| Compound | Symmetry | Case | Theory | Calculated bandgap energy [eV] | expt. |
|---|---|---|---|---|---|
| AgCu3O2 | R-3m | - | HSEsol | 1.88 | - |
| (0 1 0) monoclinic ordered Zr₀.₅Ti₀.₅O₂ surface | P2₁/m, No. 11 | t_film = 7.2 Å | WC | 3.22 | bulk Zr0.5Ti0.5O2 (alloy, Pbcn): band gap 3.65 eV (diffuse reflectance at room temperature) |
| rhombohedral Sb₂SSeTe | R3m, No. 160 | nanosheet, thickness of 2 layers | PBE+D3(BJ) | 0.49 | - |
| (11-20) trigonal PdNiSeTe surface | P3m1, No. 156 | t_film = 4.0 Å | DFT (PBE) | 0.00 | - |
| (1 0 0) orthorhombic Ba₂CdAs₂ surface | Cmc2₁, No. 36 | t_film = 4.6 Å | HSE06@PBE | 1.55 | - |
| L12 LaPb₃ | - | - | vdW-DF | 0.00 | band gap 0 eV (a metal, no gap) |
| MgZn2Se3 | Imm2 | - | HSE06@PBE | 2.68 | - |
| (11-20) rhombohedral ordered Sn₀.₅Ge₀.₅S₀.₅Te₀.₅ surface | R3m, No. 160 | t_film = 6.2 Å | HSE06@PBE | 0.75 | - |
| (11-20) trigonal GeSi₂ surface | P3m1, No. 156 | H-terminated 5.9 Å slab | HSEsol | 2.14 | - |
| tetragonal BPS₄ | I-4, No. 82 | - | RPBE | 2.33 | BPS4 (alloy, Ibam): band gap 3.3 eV (UV-vis-NIR spectroscopy) |
| InS | R3m | - | PBE0 | 2.13 | InS (β, orthorhombic, Pnnm): band gap 2.07 eV (indirect) |
| monoclinic W₃S₅Te | Cm, No. 8 | - | HSE06@PBE | 1.15 | - |
| (1 0 0) orthorhombic B₃N₂As surface | Imm2, No. 44 | t_film = 5.7 Å | DFT-LDA | 2.37 | - |
| (1 1 0) cubic BeTe surface | F-43m, No. 216 | t_film = 7.9 Å | HSE06 hybrid DFT | 2.54 | bulk BeTe (zinc blende, F-43m): band gap 2.8 eV (300 K, indirect, optical reflection) |
| orthorhombic BaSr₂Zr₂SnO₉ | Cmmm, No. 65 | - | B3LYP | 5.73 | - |
| SiGe | C2/c | (001) surface, 4.8 Å film, hydrogen-capped | r2SCAN meta-GGA | 2.15 | Si0.5Ge0.5 (alloy, amorphous): optical gap 1.43 eV (film, hydrogenated a-Si,Ge:H, about 50 at.% Ge, magnetron sputtered, Tauc plot) |
| ordered As₂S₁.₅Se₁.₅ | - | nanosheet | HSE06@PBE | 1.48 | - |
| SnSi5C6 | Cm | - | r2SCAN meta-GGA | 1.23 | - |
| (11-20) trigonal In₂NP surface | P3m1, No. 156 | t_film = 3.9 Å | LAK | 1.87 | - |
| C | Fd-3m | - | DFT (PBEsol) | 4.03 | band gap 5.5 eV (diamond, 300 K) |
| cubic ordered Cs₀.₂₅K₀.₇₅F | Pm-3m, No. 221 | - | DFT (PBEsol) | 5.01 | - |
| monoclinic InSe | - | nanosheet, 1 layer thick | HSE06@PBE | 2.39 | InSe (R3m): optical gap 2.84 eV (nanostructure, 1 layer, 300 K, Photoluminescence) |
| (1 1 0) Nb surface | - | t_film = 9.4 Å | DFT (PBEsol) | 0.00 | bulk Nb (Im-3m): band gap 0 eV (a metal, no gap) |
| orthorhombic ordered GeSe₀.₅S₀.₅ | Pmc2₁, No. 26 | - | GW (G0W0 from PBE) | 1.20 | GeSe0.5S0.5 (alloy, Pnma): band gap 1.28 eV (optical absorption) |
| AlAs | - | - | DFT-LDA | 1.52 | band gap 2.16 eV |
| (11-20) hexagonal BeZrB surface | P-6m2, No. 187 | t_film = 5.1 Å | DFT (PBEsol) | 0.00 | - |
| (11-20) trigonal ordered Mg₀.₅Zn₀.₅O surface | P3m1, No. 156 | t_film = 8.2 Å | HSE06 hybrid DFT | 3.62 | Mg0.5Zn0.5O (alloy, P63mc): band gap 4.5 eV (film) |
| rutile GeO2 | P42/mnm | (100) surface, 8.9 Å film | DFT-LDA | 2.18 | bulk GeO2 (rutile, P42/mnm): band gap 4.68 eV |
| (0 1 0) orthorhombic CaZn₃Se₄ surface | Amm2, No. 38 | t_film = 10.1 Å | DFT (PBE) | 0.00 | - |
| hexagonal Ag₃Cd | P6₃/mmc, No. 194 | - | WC | 0.00 | - |
| rhombohedral ordered Mg₀.₈Cd₀.₂O | R-3m, No. 166 | - | HSE06 hybrid DFT | 3.88 | - |
| tetragonal LaSi₂TaO₈ | I-4m2, No. 119 | - | HSE06 hybrid DFT | 4.63 | - |